Mg3Pb3P2TeO14 (P321): theory against experiment

### Lattice constant c
| source | value | notes |
|---|---|---|
| DFT-r2SCAN | 5.218 Å | calculated |
| DFT-HSE06 | 5.221 Å | calculated |
| expt. | 5.216 Å | trigonal, X-ray diffraction |
| expt. | 5.213 Å | trigonal, polycrystal |

### Band gap
| source | value | notes |
|---|---|---|
| DFT-r2SCAN | 3.91 eV | calculated |
| r²SCANh | 4.65 eV | calculated |
| DFT-HSE06 | 4.75 eV | calculated |
| r²SCAN+rVV10 | 3.84 eV | calculated |
| DD-r²SCANH with spin-orbit coupling | 5.75 eV | calculated |
| expt. | 4.96 eV | trigonal |

### Volume
| source | value | notes |
|---|---|---|
| r²SCANh | 13.86 Å³/atom | calculated |
| r²SCAN+rVV10 | 13.74 Å³/atom | calculated |
| DFT-r2SCAN | 13.94 Å³/atom | calculated |
| expt. | 13.88 Å³/atom | 296 K, diffraction |

### Density
| source | value | notes |
|---|---|---|
| r²SCANh | 5.77 g/cm³ | calculated |
| DFT-r2SCAN | 5.74 g/cm³ | calculated |
| r²SCAN+rVV10 | 5.82 g/cm³ | calculated |
| expt. | 5.774 g/cm³ | trigonal, polycrystal, calculated from X-ray cell |
| expt. | 5.763 g/cm³ | trigonal, X-ray density, X-ray diffraction |

### Lattice constant a
| source | value | notes |
|---|---|---|
| DFT-HSE06 | 8.458 Å | calculated |
| DFT-r2SCAN | 8.424 Å | calculated |
| expt. | 8.407 Å | 296 K, diffraction |
| expt. | 8.401 Å | trigonal, polycrystal |